Simulation summary

HSE12s run on Cu2ZnTiS4 (I-4) finished: theoretical E_gap = 2.1 eV
HSE06 hybrid DFT run on BaSrScNbO6 (R3) finished: theoretical E_gap = 4.5 eV
GGA-PBEsol run on RhPd (I4_1/amd) finished: theoretical E_gap = 0.0 eV
PBEsol+DMFT run on V2TiS4Se2 (P3m1) finished: theoretical E_gap = 0.0 eV
GW (G₀W₀@HSE06) run on Ga2BN3 (Imm2), at 2.5 GPa finished: theoretical E_gap = 4.5 eV
DFT-LDA run on ZrTiS4 (P2/m), -3% equibiaxial strain in (100) finished: theoretical E_gap = 0.0 eV
HISS run on Mg2RuCu (P4/mmm), +1% biaxial strain in the (110) plane finished: theoretical E_gap = 0.0 eV
evGW0@r²SCAN run on CsAlS2 (C2/c) finished: theoretical E_gap = 5.6 eV
BLYP run on BaSi4O9 (C2), in the PbSi4O9 lattice finished: theoretical E_gap = 4.9 eV
HSE06 hybrid DFT run on Pb5GeSe3S3 (P4/mmm) finished: theoretical E_gap = 0.7 eV
HSE06 hybrid DFT run on PbFBr (Cmcm) finished: theoretical E_gap = 3.8 eV
HSE06 hybrid DFT run on Mg3WN4 (I-42m) finished: theoretical E_gap = 4.1 eV
rev-vdW-DF2 run on SnO (I4/m), +2.4% equibiaxial strain in (100) finished: theoretical E_gap = 1.3 eV; vs experimental value: unstrained SnO (P4/nmm): band gap 0.7 eV
HSE06 hybrid DFT run on KAgF2 (Pmma) finished: theoretical E_gap = 3.0 eV
vdW-DF run on Co2Pt2Cu3 (C2/m) finished: theoretical E_gap = 0.0 eV
HSEsol run on Cu2ZnGaTe4 (I-4), +1% uniaxial strain along [100] finished: theoretical E_gap = 0.0 eV
optB88-vdW run on La8Pd2Se2S3O (C2/m) finished: theoretical E_gap = 0.0 eV
r2SCAN meta-GGA run on Sc4SnSe3 (Cmmm), on the lattice of Sc4GeSe3 finished: theoretical E_gap = 0.0 eV
vdW-DF-C09 run on MoWPt4 (C2/m), biaxially strained by +1.6% in the (100) plane, cell otherwise fixed finished: theoretical E_gap = 0.0 eV
HSE06+D3(BJ) run on NbTiMoS6 (P3m1), -1% equibiaxial strain in (0001) finished: theoretical E_gap = 0.0 eV
HSE06 hybrid DFT run on Sr2Pd3Ag4 (Fmmm) finished: theoretical E_gap = 0.0 eV
HSE06 hybrid DFT run on Cu2Ge2SSe3 (Cmmm) finished: theoretical E_gap = 0.0 eV
HSE06+D3 run on Ag4SF2 (I4/mmm) finished: theoretical E_gap = 2.1 eV
HSE06 hybrid DFT run on Mg2Pb2Zn3S7 (Cm) finished: theoretical E_gap = 2.0 eV